compound & space group & system & method & atomic volume [Å3/atom] & measured \\
\hline
Zn₂Cd₂SeTe₃ & R3m, rhombohedral & -2.4% biaxial strain in the (0001) plane & Stillinger-Weber (force field) & 29 & - \\
rhombohedral perovskite lanthanum aluminate & - & +0.8% biaxial strain in the (0001) plane & optB88-vdW & 11 & unstrained LaAlO3 (R-3c): volume 10.85 Å³/atom (diffraction) \\
CoFe & R3̄m, rhombohedral & - & PET-OMat-S (machine-learned potential) & 11 & CoFe (Pm-3m): volume 11.66 Å³/atom (diffraction) \\
GeSiCSn & P-4m2 & - & LDA & 17 & - \\
rock-salt calcium sulfide & - & at 1.5 GPa & PBEsol & 22 & CaS (Fm-3m) at ambient pressure: volume 23.03 Å³/atom (diffraction) \\
quartz (silica) & P3₂21, trigonal & -1.2% uniaxial strain along [0001] & SevenNet-l3i5+D3(BJ) (machine-learned potential) & 13 & unstrained SiO2 (P3121): volume 12.58 Å³/atom (diffraction) \\
Mg₂HgZnO₄ & Imm2, orthorhombic & - & PBE & 12 & - \\
KAg₂AsO₄ & I4̄2m, tetragonal & - & SevenNet-l3i5 (machine-learned potential) & 16 & volume 15.42 Å³/atom (293 K, diffraction) \\
Hf₃ZrTi₂N₆ & Pm, monoclinic & - & PET-OMAD-S (machine-learned potential) & 11 & - \\
Sn2GeSi3N8 & Pm & -1.2% uniaxial strain along [001] & PBE & 13 & - \\
MoRe & Cmm2, orthorhombic & at 6 GPa & PBE & 15 & - \\
ordered Sn₀.₁₂₅Si₀.₃₇₅Ge₀.₅ & P4̄3m, cubic & - & PBE & 24 & - \\
PbCdSeTe & R3m, rhombohedral & - & PBEsol & 27 & - \\
Tl₂LiInCl₆ & P3̄m1, trigonal & at 2 GPa & PBE & 25 & - \\
Ru₄Ir & I4/mmm, tetragonal & - & PET-OMat-S (machine-learned potential) & 14 & - \\
ordered InP₀.₅As₀.₅ & Pmn2₁, orthorhombic & +0.5% uniaxial strain along [100] & PBE & 28 & - \\